Computed values

We ran optPBE-vdW on Co3AgCu2 (space group No. 156) and found that its total magnetic moment per atom is 0.79 μB/atom.
When Ba2ZrPdO6 (space group No. 225) is calculated with HSE06 hybrid DFT, the computed widest gap in the density of states around E_F is 2.784 eV and the computed HOMO-LUMO energy gap ΔE_HL is 2.784 eV.
When the (010) facet of Ru3Co2Ni2 (space group No. 8) (t_film = 6.4 Å) is calculated with DFT (PBEsol), the total magnetic moment per atom is 0.42 μB/atom.
We ran optB88-vdW on MgZn2WO6 (space group R3) and found that its computed widest gap in the density of states around E_F is 2.683 eV and its computed HOMO-LUMO energy gap ΔE_HL is 2.683 eV.
When a Zn atom occupying a Mn lattice site in YMn2O6 (space group No. 162) (1/6 substitution) is calculated with HSE06 hybrid DFT, the total magnetization of the cell is 10 μB and the largest local spin magnetic moment μ_spin is 2.645 μB.
When a neutral vacancy on the Ge sublattice (site 3 of 3) in Ge3Si6C (space group No. 44) (cell size N_atoms = 50) is calculated with r2SCAN+SOC (remark: doubtful: the average over energy may be far from the value at the Fermi level itself, and can even change the other way), the density of states within about 0.4 eV of the Fermi energy is 0.049 states/eV per atom.
When the (101) facet of scheelite-type scandium vanadate (space group No. 88) (t_film = 8.8 Å) is calculated with HSE06 hybrid DFT, the ionization potential (IP) is 7.48 eV.
We ran SevenNet-l3i5 (machine-learned potential) on Mg2Pd4Sn3 (space group C2/m) and found that its softest optical mode frequency at q = 0 (negative if unstable) is 40.26 cm^-1.
Experimentally, ZrO (Fm-3m) has a volume of 12.33 Å³/atom (diffraction). When hexagonal ZrO (space group P-62m) is calculated with r2SCAN meta-GGA, the volume is 12.9 Å^3/atom.
As measured, AlAs (F-43m) has an ionisation energy of 6 eV. When the (110) surface of zinc-blende AlAs (space group F-43m) (16.1 Å film) is calculated with DFT (PBEsol), the ionization potential (IP) is 5.36 eV.
When Sc4PdGa3 (space group No. 25) is calculated with r2SCAN meta-GGA, the density of states within about 0.4 eV of the Fermi energy is 0.693 states/eV per atom.
When an ultrathin sheet of Sn2GeS2Se4 (space group No. 12) (layer number N = 1) is calculated with HISS, the ionization potential (IP) is 6.75 eV.